compound	space group	case	method	result	experimental value
Sb$_2$Te$_2$Se	P2$_1$/m	-	PET-OMat-S (machine-learned potential)	atomic volume 32.5 Å³ per atom	Sb2Te2Se (R-3m): volume = 30.32 Å³/atom (302 K, diffraction)
Y-Ru-Ni compound Y$_3$Ru$_2$Ni	P4/mmm	+2% biaxial strain in the (110) plane, other dimensions held	DFT (LDA)	N(E) within ~0.2 eV of E$_F$ 0.441 states/eV per atom; strain energy per atom 11.69 meV atom⁻¹; ⟨σ$_∥$⟩ (tension positive) 4.953 GPa	-